Calculations on LaRuCrSi2 in I-4m2 with TPSS yield a magnetic moment of 0.44 Bohr magnetons per atom.
With GGA-PBEsol, we obtain for Ti3NiTe6 in R-3 a near-Fermi-level density of states (DOS, window half-width ≈ 0.2 eV) of 0.593 states/eV per atom, an isotropic shear modulus μ (Hill approximation) of 39.17 GPa, a modulus of elasticity (Hill average) of 97.54 GPa, a c11 of 110.5 GPa, a c12 of 35.99 GPa and a c13 of 42.84 GPa.
With DFT-LDA, we obtain for LiZrPdAl in P-43m (remark: doubtful: it includes the strain energy of another functional's geometry) an enthalpy of formation of -0.53 eV atom⁻¹.
Calculations on ReO3-type FeF3 in Pm-3m (↑↓↑↓ spin order) with GGA-PBEsol yield a largest local magnetic moment (spin contribution) of 3.801 μB and an energy relative to the FM-initialized state of -116.6 meV per Fe atom. As measured, FeF3 (pyrochlore, Fd-3m) has an ordered moment of 3.32 μB (for Fe, neutron diffraction).
With DD-RSH-CAM, we obtain for HfZr2SiC4 in P3m1 (at 2.5 GPa) a calculated energy band gap of 1.26 eV.
Calculations on Cs5CoSO2 in P4/mmm with r²SCAN yield a volume per atom of 35.7 Å³ per atom.
With HSE, we obtain for ScTiTa2O8 in P2 (on the lattice of LuScTa2O8) a largest local magnetic moment (spin contribution) of 0.886 μB.
Calculations on ScMnGe in P4/nmm with DFT-LDA yield a near-Fermi-level density of states (DOS, window half-width ≈ 0.2 eV) of 0.821 states/eV per atom, a spin polarization near the Fermi level of -14.54 %, an isotropic shear modulus μ (Hill approximation) of 60.20 GPa, a modulus of elasticity (Hill average) of 155.2 GPa, a c11 of 159.9 GPa and a c12 of 114.1 GPa.
With rev-vdW-DF2, we obtain for Ru3PtNiAl5 in P4mm (+4.5% shear strain between [001] and [100]) a near-Fermi-level density of states (DOS, window half-width ≈ 0.2 eV) of 0.417 states/eV per atom.
With vdW-DF3-opt2, we obtain for As2Se3 in P-3m1 a volume per atom of 23.6 Å³ per atom. Measurements on As2Se3 (P21/c) find a volume of 25.62 Å³/atom (diffraction).
With GGA-PBEsol, we obtain for Rb2Li2RhO4 in C2/m a volume per atom of 12.6 Å³ per atom.
With r²SCAN, we obtain for Ti2Si5C5Sn2 in R3m a near-Fermi-level density of states (DOS, window half-width ≈ 0.4 eV) of 0.316 states/eV per atom, a spin polarization near the Fermi level of 6.86 % and a largest local magnetic moment (spin contribution) of 0.226 μB.